Computed values

cesium europium bromide (Pnma) / r2SCAN+rVV10 / density 4.46 g/cm³ / energy above competing phases 19 meV/atom / cohesive energy 3.75 eV/atom
disilicon dinitride oxide (I4/m), treated as non-magnetic / r2SCAN / volume 12.9 Å³ per atom [experiment: Si2ON2 (Cmc21): volume 11.70 Å³/atom (diffraction)]
Co3Rh5 (P4/mmm) / r2SCAN / density 11.08 g/cm³ / cohesive energy 5.15 eV/atom / states at Fermi level 0.93 per eV per atom
Y3Mg3Co4 (Amm2) / r2SCAN / largest atomic moment 1.86 μB
Sr3Al2As3P (C2) / HSE06 / theoretical least direct gap 1.85 eV
VWF6 (R-3) / r2SCAN+U / largest atomic moment 2.19 μB / magnetisation 0.54 T / lead of parallel spins over the best other order 7 meV per magnetic atom
NaAgCu2Se2 (P4/nmm) / r2SCAN / volume 18.0 Å³ per atom
LiScO2 (I41/amd) / HSE06 / theoretical least direct gap 5.75 eV
MgGa2Te4 (I-4) / PBE / formation energy -0.49 eV per atom
PdCrCl6 (C2/m) / r2SCAN+U+rVV10 (remark: the magnetic order is undecided) / largest atomic moment 2.75 μB / magnetisation 0.13 T / lead of parallel spins over the best other order 0.0 meV per magnetic atom
Li3BaCuSe3 (Cmme) / r2SCAN+rVV10 / formation energy -1.40 eV per atom
NaTlCl2 (R-3m) / r2SCAN / electronic permittivity by r2SCAN 3.35
thallium(I) bromide (R-3) / PBE / density 5.17 g/cm³ / energy above competing phases 49 meV/atom / cohesive energy 2.53 eV/atom [experiment: TlBr (Pm-3m): density 7.45 g/cm³ (298 K), cohesive energy 2.4 eV per atom]
ScInSe3 (R3m) / r2SCAN+rVV10 / formation energy -1.30 eV per atom
Th3Ni3Sb4 (I-43d) / TASK / theoretical excess of the least direct gap over the band gap in TASK 0.12 eV
UCu2Si2 (I4/mmm) / r2SCAN / formation energy -0.43 eV per atom